Computed values

[r2SCAN meta-GGA] hexagonal scandium monotelluride (P6_3/mmc): V/N = 25.4 Å^3/atom [measured: volume 24.71 Å³/atom (293 K, diffraction)]
[r2SCAN meta-GGA] Al2SiTe (Pna21): V/N = 26.4 Å^3/atom
[r2SCAN meta-GGA] tetragonal Ag16Mg7SbO32 (I-4): V/N = 11.5 Å^3/atom
[r2SCAN+rVV10] MgHg3Te4 (P-43m): V/N = 34.4 Å^3/atom